Computed values

the WNi(110) surface (P4/mmm, no. 123) (7.5 Å thick film) was studied in PBEsol, where its density of states within about 0.2 eV of the Fermi energy equals 0.921 states/eV per atom.
Ga2Al2As3Sb (R3m, no. 160) was studied in PBEsol, where its arithmetic mean of the Voigt and Reuss shear moduli equals 36.38 GPa, its E_Hill equals 92.01 GPa, its stiffness matrix element C11 equals 119.3 GPa, its stiffness matrix element C12 equals 42.72 GPa, its stiffness matrix element C13 equals 32.96 GPa and its stiffness matrix element C33 equals 130.6 GPa.
Within PBE, the Y2BiO2(100) surface (I4/mmm, no. 139) (3.9 Å thick film) is found to have a work function of 4.58 eV.
Within PET-OMat-S (machine-learned potential), neutral lithium in an interstitial position in wurtzite SiC (supercell of 36 atoms, under carbon-rich conditions) is found to have a formation energy of 1.53 eV.
the LiGaS2(11-20) surface (R3m, no. 160) (9.0 Å thick film) was studied in r2SCAN, where its electron affinity (EA) equals 3.99 eV.
ordered Cd0.25Hg0.75Te (P-43m, no. 215) was studied in PET-OMAD-S (machine-learned potential), where its V/N equals 34.5 Å³/atom.
Sn3WO8 (Immm) was studied in PET-OMat-S (machine-learned potential), where its θD from elastic constants equals 471.3 K.
Within PBE, InGaSbP (R3m, no. 160) is found to have a bulk modulus K of 51 GPa.
The (010) surface of FeB-type TiSi (Pnma) (7.2 Å film) was studied in PBEsol, where its work function equals 4.01 eV.
Within PBEsol, W7Mo (Pm-3) is found to have a density of states within about 0.4 eV of the Fermi energy of 0.441 states/eV per atom.
Experimentally, ZnS (F-43m) has a formation enthalpy of -206 kJ/mol, or -1.068 eV/atom (sphalerite, 298 K). Within PET-MAD-S 1.6 (machine-learned potential), zinc-blende ZnS is found to have a ΔEf of -1.02 eV atom⁻¹.
the MnFe6(100) surface (C2/m, no. 12) (8.9 Å thick film) was studied in PBEsol (remark: doubtful: it includes the strain energy of another functional's geometry), where its surface energy per unit area equals 3.38 J/m^2.
A neutral vacancy on the nitrogen sublattice in Hf2TiCN2 (P-3m1, no. 164) (relative to the pure elements, supercell of 24 atoms) was studied in LDA (remark: doubtful: it includes the strain energy of another functional's geometry), where its formation energy equals 4.13 eV.
Within HSE06, Y2Sc2AlGaN6 (C2) is found to have a calculated VBM–CBM gap of 1.84 eV.
In2Ga4As5Sb (P3m1, no. 156) was studied in PET-OMat-S (machine-learned potential), where its arithmetic mean of the Voigt and Reuss shear moduli equals 27.59 GPa, its E_Hill equals 69.91 GPa, its stiffness matrix element C11 equals 86.33 GPa, its stiffness matrix element C12 equals 29.37 GPa, its stiffness matrix element C13 equals 28.58 GPa and its stiffness matrix element C33 equals 106.3 GPa.
Within HSE06@PBE, the YAgSe2(11-20) surface (P3m1, no. 156) (6.2 Å thick film) is found to have an ionisation energy of 5.56 eV.
Mn6Ni16P7 (Fm-3m, no. 225) was studied in SevenNet-0 (machine-learned potential), where its ΔEf equals -0.44 eV atom⁻¹.
Within AM05, the (010) surface of TiPdSi2 (Pmc21) (9.5 Å film) is found to have a density of states within about 0.2 eV of the Fermi energy of 0.556 states/eV per atom.
Neutral lithium in an interstitial position in beta-Si3N4 (P6_3/m, no. 176) (28-atom supercell) was studied in r2SCAN0 (remark: doubtful), where its net spin magnetisation per cell equals 0.500 Bohr magnetons and its largest local magnetic moment (spin contribution) equals 0.013 Bohr magnetons.
Within vdW-DF-C09, a (0001)-oriented slab of Ag (~14 Å thick) is found to have a density of states within about 0.2 eV of the Fermi energy of 0.297 states/eV per atom.
Within r2SCAN, substitutional mercury on the aluminum site (site 1 of 6) in Pt3NiAl6 (P3m1, no. 156) (4.17% Hg substitution) is found to have a density of states within about 0.4 eV of the Fermi energy of 0.209 states/eV per atom.
As measured, SrTe (Fm-3m) has an electron affinity of 2.4 eV (temperature dependence of conductivity and thermionic emission). the rock-salt SrTe(110) surface (Fm-3m, no. 225) (11.9 Å thick film) was studied in WC, where its electron affinity (EA) equals 2.15 eV.
CsKClI (P4/mmm, no. 123) was studied in PET-OMAD-S (machine-learned potential), where its formation energy referenced to the P4/mmm phases of K2ClI and Cs2ClI equals 38.44 meV/atom.
the In6P3SbAs2(10-10) surface (P31m, no. 157) (19.2 Å thick film) was studied in PBEsol, where its average nearest-neighbor distance ⟨dNN⟩ equals 2.574 Å, its z_max − z_min of the slab's atomic positions equals 17.81 Å and its minimum atomic pair distance r_min equals 2.488 Å.